Simulation summary

WMn₃B₄ (space group Pm)
functional: r2SCAN meta-GGA
net moment: 0.90 μB/atom

Ga₂AsSe (space group P4/mmm), (110) surface plane
functional: r2SCAN meta-GGA
surface energy: 0.29 J/m2

Hf₁₅SiO₃₂ (space group Im3̄m)
functional: r2SCAN meta-GGA
energy of formation: -3.63 eV/atom

Sm₂Ta₂O₇Cl₂ (space group C2/m)
functional: r2SCAN meta-GGA
density: 7.48 g/cm³
energy above competing phases: -14 meV/atom

CuHg₂AlTe₄ (space group Pmn2₁), v_Hg (q = 0)
functional: r²SCAN+rVV10
change of the net moment by a vacancy: 0.00 μB

Mg₂GaSbN₄ (space group Pc)
functional: HSE06 hybrid DFT
calculated least direct gap: 2.92 eV

Ag₂GeS₃ (space group Cc)
functional: r²SCAN+rVV10
net moment: 0.00 μB/atom

δ′-strontium metasilicate (space group P2₁/c), Cuᵢ
functional: r²SCAN, against HSE06's band edges
defect's donor level, below the conduction-band bottom: 1.69 eV
defect's acceptor level, above the valence-band top: 4.82 eV
defect's deepest level, from the nearer band edge: 1.69 eV

BiAsTeSe₂ (space group R3m)
functional: optB86b-vdW
volume: 27.6 Å³/atom

niobium subcarbide (space group P3̄m1), dilute Rh impurity
functional: r2SCAN meta-GGA
heat of solution of Rh: 1.07 eV
heat of solution of Rh at saturation: 1.76 eV
change of volume by one atom of Rh: -4.1 Å³

SrPd₂In (space group Pnma)
functional: r²SCAN+rVV10
shear modulus: 20 GPa
Young's modulus: 54 GPa

Na2CaSnS4 (space group I-4)
functional: r2SCAN meta-GGA
energy of formation: -1.28 eV/atom

Hf4BN2 (space group Cmcm), (130) surface
functional: r2SCAN meta-GGA
work function: 3.57 eV

Ta₂Rh₅Ge (space group P4/mmm)
functional: r2SCAN meta-GGA
spin polarisation of the current, negative for the minority spin: 0.00 %
lowest plasma frequency of any direction: 3.82 eV
highest plasma frequency of any direction: 5.48 eV
resistivity times mean free path: 11.8 10⁻¹⁶ Ω m²
resistivity times mean free path, along the best axis: 8.3 10⁻¹⁶ Ω m²
resistivity times mean free path, along the worst axis: 15.0 10⁻¹⁶ Ω m²

B2 MnZn (space group Pm3̄m)
functional: OFR2
calculated band gap: 0.00 eV

YCuTe₂ (space group P2/m)
functional: HSE06 hybrid DFT
calculated least direct gap: 1.16 eV

Cu8Ti15NbO40 (space group P1)
functional: HSE06 hybrid DFT
energy of formation: -2.51 eV/atom

TiNb₂Mo (space group Fm3̄m)
functional: r2SCAN meta-GGA
density: 8.03 g/cm³
energy above competing phases: 51 meV/atom
cohesive energy: 5.82 eV/atom
states at Fermi level: 1.05 per eV per atom

FeIn₃Al₈Sb₁₂ (space group P1), (001) surface plane
functional: r²SCAN+rVV10
surface energy: 0.77 J/m2

V₆₄MoSi₃₁C₃₂ (space group P6̄m2)
functional: r2SCAN meta-GGA
energy of formation: -0.58 eV/atom

Ti₃Tc₂Pd (space group P3̄m1), (112̄0) surface plane
functional: r2SCAN meta-GGA
work function: 4.52 eV

InAl₂P₃ (space group Cc)
functional: HSE06 hybrid DFT
calculated least direct gap: 2.51 eV

Y₂ZrO₅ (space group P2₁/c)
functional: an estimate of Ce³⁺'s light (PBEsol ΔSCF and a learned potential's force constants)
estimated Stokes shift of Ce³⁺: 0.24 eV
estimated width of each of Ce³⁺'s two emission bands at 300 K: 214 meV

MgRhBi₂ (space group P3̄m1), (101̄0) surface plane
functional: r2SCAN meta-GGA
work function: 4.08 eV

Li2In2SiS6 (space group Cc), (11-1) surface
functional: r²SCAN+rVV10
remark: may be polar
surface energy: 0.56 J/m2

DyAl₃ (space group Pm3̄m)
functional: r2SCAN meta-GGA
energy of the cheapest swap of two unlike atoms: 3.60 eV

L10 iron palladium, (101) surface plane
functional: r2SCAN meta-GGA
adsorption energy of O by r2SCAN: -0.521 eV

YPd6Cd5 (space group P2/m)
functional: r2SCAN meta-GGA
density: 10.14 g/cm³
energy above competing phases: 13 meV/atom
cohesive energy: 3.38 eV/atom
states at Fermi level: 0.41 per eV per atom

BiSbTeSe₂ (space group R3m)
functional: the study of doping limits (r²SCAN+rVV10, against HSE06's band edges)
p-type doping limit above the valence-band top: -0.06 eV
n-type doping limit below the conduction-band bottom: 0.04 eV

Y₂Zn₁₅Al₂ (space group R3̄m), (101̄1) surface plane
functional: r2SCAN meta-GGA
adsorption energy of whole N2 in r2SCAN: -0.49 eV

Y₂Zn₁₅Ga₂ (space group R3̄m)
functional: r²SCAN+rVV10
volume: 15.4 Å³/atom

Bi₃TeSe₃ (space group P2₁/m)
functional: r²SCAN+rVV10
volume: 32.3 Å³/atom